Computed values

* Ti2IrNiSi4 [Pm]: PET-OMat-S (machine-learned potential) volume per atom 14.0 A^3/atom
* monoclinic ordered MgSnS<sub>1.5</sub>Se<sub>0.5</sub> [Cm]: SevenNet-l3i5 (machine-learned potential) volume per atom 22.7 A^3/atom
* cubic K<sub>2</sub>AuBiI<sub>6</sub> [Fm-3m]: PET-OMAD-S (machine-learned potential) volume per atom 41.3 A^3/atom
* trigonal ordered Ge<sub>0.5</sub>SiSn<sub>0.5</sub>C [P3m1], +1.5% equibiaxial strain in (0001): PET-OMat-S (machine-learned potential) volume per atom 16.2 A^3/atom
* In2O3 [P-3m1]: DFT (PBEsol) volume per atom 12.4 A^3/atom [measured: In2O3 (R-3c): volume 12.61 Å³/atom (diffraction)]
* monoclinic ordered Ge<sub>2.5</sub>Sn<sub>0.5</sub>N<sub>4</sub> [Pm], +0.5% equibiaxial strain in (100): DFT (r2SCAN) volume per atom 13.1 A^3/atom
* ScB7N8 [Imm2]: PBE+D3(BJ) volume per atom 9.6 A^3/atom
* cubic Pr<sub>3</sub>InO [Pm-3m]: r2SCAN+rVV10 volume per atom 24.9 A^3/atom [measured: volume 24.73 Å³/atom (120 K, diffraction)]
* trigonal ordered In<sub>0.75</sub>Ga<sub>0.25</sub>Te<sub>0.5</sub>Se<sub>0.5</sub> [P3m1]: PET-OMAD-S+D3(BJ) (machine-learned potential) volume per atom 28.8 A^3/atom
* orthorhombic Ti<sub>3</sub>V<sub>2</sub>N<sub>5</sub> [Immm], -0.5% uniaxial deformation along [100]: PET-MAD-S 1.6 (machine-learned potential) volume per atom 9.2 A^3/atom
* Ruddlesden-Popper Sr<sub>3</sub>Mo<sub>2</sub>O<sub>7</sub>, +2% equibiaxial strain in (001): RPBE volume per atom 14.5 A^3/atom
* LaHfNO2 [Pmma]: DFT (PBEsol) volume per atom 13.9 A^3/atom
* monoclinic ordered Si<sub>0.5</sub>Ge<sub>2.5</sub>N<sub>4</sub> [Pm], +2.4% uniaxial deformation along [010]: PET-OMAD-S (machine-learned potential) volume per atom 12.2 A^3/atom
* rhombohedral ordered Ge<sub>0.5</sub>Si<sub>0.5</sub>C [R3m]: DFT (PBEsol) volume per atom 11.1 A^3/atom
* monoclinic InScO<sub>3</sub> [C2/m], +2% equibiaxial strain in (010): PET-OMAD-S (machine-learned potential) volume per atom 12.9 A^3/atom
* Fe3Co7 [Amm2], +1% biaxial strain in the (001) plane: DFT (PBEsol) volume per atom 10.7 A^3/atom
* trigonal Cd<sub>2</sub>HgZn<sub>3</sub>Te<sub>6</sub> [P3m1]: MACE-MPA-0+D3(BJ) (machine-learned potential) volume per atom 31.8 A^3/atom
* orthorhombic Ca<sub>2</sub>PtZn [Amm2]: DFT (PBE) volume per atom 24.9 A^3/atom
* monoclinic Cd<sub>4</sub>SiS<sub>6</sub> [Cc]: SevenNet-0 (machine-learned potential) volume per atom 24.2 A^3/atom [measured: volume 22.78 Å³/atom (diffraction)]
* monoclinic IrNi<sub>7</sub>Si<sub>8</sub> [Cm], +3% equibiaxial strain in (001): DFT (PBEsol) volume per atom 12.5 A^3/atom
* cubic KBi<sub>2</sub> [Fd-3m]: TPSS volume per atom 36.6 A^3/atom
* monoclinic RuFe<sub>6</sub> [C2/m], +3% uniaxial deformation along [010]: DFT (PBEsol) volume per atom 11.6 A^3/atom
* cubic SnO<sub>2</sub> [Fd-3m]: LAK volume per atom 29.2 A^3/atom [measured: SnO2 (P42/mnm): volume 11.92 Å³/atom (diffraction)]
* Li2 P2 S3 Te3 [Cm]: DFT (PBE) volume per atom 29.4 A^3/atom